First-principles data

Formula  Space group  expt.  Theory  Result
Sn$_{2}$PtS$_{6}$  P$\bar{3}$1m, #162  -  r²SCAN  calculated band gap 1.97 eV
WVGdO$_{6}$  P312, #149  -  r²SCAN  density 7.17 g/cm³; energy above competing phases 34 meV/atom; cohesive energy 6.60 eV/atom
stannite-type CFTSe  -  formation enthalpy -254 kJ/mol (298.15 K, calorimetry of direct synthesis from the elements)  r²SCAN  formation energy -0.36 eV/atom
keatite (silica)  P4$_{3}$2$_{1}$2, #96  SiO2 (quartz, P3121): cohesive energy 434 kcal/mol; SiO2 (α-tridymite): density 2.27 g/cm³ (298 K)  r²SCAN  density 2.44 g/cm³; energy above competing phases 11 meV/atom; cohesive energy 6.46 eV/atom
Fe7RhH  I-4m2  -  r²SCAN  formation energy -0.04 eV/atom
Al$_{2}$Fe$_{6}$C  Fm$\bar{3}$m, #225  -  r²SCAN  volume 11.5 Å³/atom
cesium tetrachloropalladate(II) (Cs$_{2}$PdCl$_{4}$)  P4/mmm, #123  volume 36.76 Å³/atom (diffraction)  the RPA on the volume (on PBEsol's orbitals)  volume by the RPA 36.17 Å³ per atom
Ni$_{3}$FeNdB  Cmmm, #65  -  r²SCAN  volume 13.0 Å³/atom
EuIr2P2  P3221, #154  -  r²SCAN  volume 18.2 Å³/atom
LiNiFeO3  Pm  -  r2SCAN+U  energy above competing phases 35 meV/atom
Tc$_{3}$CrYSr$_{3}$O$_{12}$  P1, #1  -  r2SCAN+U  formation energy -2.66 eV/atom
Ag$_{3}$CsS$_{2}$  R$\bar{3}$m, #166  -  r²SCAN  density 4.21 g/cm³; energy above competing phases 115 meV/atom; cohesive energy 2.95 eV/atom
manganese selenite (MnSeO$_{3}$)  Pnma, #62  Néel temperature 51 K (orthorhombic, distorted perovskite type, also weak ferromagnetism below TN)  r2SCAN+U fit to orders, Monte Carlo  Néel temperature by the fit to orders 39 K
lithium perchlorate (LiClO$_{4}$)  F$\bar{4}$3m, #216  LiClO4 (Pnma): formation enthalpy -380.7 kJ/mol, or -0.6576 eV/atom (298 K)  PBE  formation energy -0.55 eV/atom
MoO6Ra2Ti  I4/mmm, #139  -  r2SCAN+U  formation energy -2.90 eV/atom
inverse spinel nickel ferrite  Imma, #74  -  PBE+U  calculated band gap 1.27 eV